First-principles data

With DFT-r2SCAN, we obtain for Zn5BeGa2Al10O24 (C2) a bulk modulus of 212 GPa.
With DFT-r2SCAN, we obtain for La2O3 (C2/m) a bulk modulus of 34 GPa. In experiments on La2O3 (P-3m1), the bulk modulus is 102 GPa (powder, high-pressure X-ray diffraction).
With DFT-r2SCAN, we obtain for Ti4Au2SiC2 (P63/mmc) a bulk modulus of 164 GPa.
Calculations on CaPb2MgO6 (R-3) with DFT-r2SCAN yield a bulk modulus of 127 GPa.
Calculations on Ba4Mo3O12(SeO3) (P1) with DFT-r2SCAN yield a bulk modulus of 55 GPa.
With DFT-r2SCAN, we obtain for ThCoGe2 (Immm) a bulk modulus of 129 GPa.
Calculations on LiMg4AlV4O10 (C2/m) with r²SCAN+U yield a bulk modulus of 171 GPa.
Calculations on LiBiO2(OH)2 (C2/c) with r²SCAN+D4 yield a bulk modulus of 51 GPa.
Calculations on HgZn17PdTe18 (Pmn2_1) with DFT-r2SCAN yield a bulk modulus of 50 GPa.
With DFT-r2SCAN, we obtain for AcO (Fm-3m) a bulk modulus of 109 GPa.
Calculations on Ni3Al4O9 (Cm) with DFT-r2SCAN yield a bulk modulus of 203 GPa.
Calculations on NaTaN2 (P4_12_12) with DFT-r2SCAN yield a bulk modulus of 73 GPa.
Calculations on MoIrSi (Pnma) with DFT-r2SCAN yield a bulk modulus of 275 GPa.
Calculations on Ca15Hf2Ti13Tc2O48 (P1) with DFT-r2SCAN yield a bulk modulus of 167 GPa.
Calculations on CsTa14W2Si16N40 (C2) with DFT-r2SCAN yield a bulk modulus of 83 GPa.
With DFT-r2SCAN, we obtain for NiPtSi4 (P4/mmm) a bulk modulus of 162 GPa.
With DFT-r2SCAN, we obtain for CeTbSe3 (Fddd) a bulk modulus of 40 GPa.
With r²SCAN+rVV10, we obtain for inverse perovskite Ba3SiO a bulk modulus of 43 GPa.
Calculations on K2V(PO4)2 (P-3) with r²SCAN+U yield a bulk modulus of 52 GPa.
With DFT-r2SCAN, we obtain for Sc4ON3 (P4/mmm) a bulk modulus of 209 GPa.
With DFT-r2SCAN, we obtain for LuYAl2O6 (Pmn2_1) a bulk modulus of 215 GPa.
With DFT-r2SCAN, we obtain for KMo14Sb4 (P4/mmm) a bulk modulus of 82 GPa.
Calculations on La2W3O12 (C2/c) with DFT-r2SCAN yield a bulk modulus of 63 GPa. When it is measured, the bulk modulus is 63.4 GPa (powder, diamond-anvil-cell XRD to 6 GPa).
With DFT-r2SCAN, we obtain for Sr7Ag24BeF48 (P1) a bulk modulus of 41 GPa.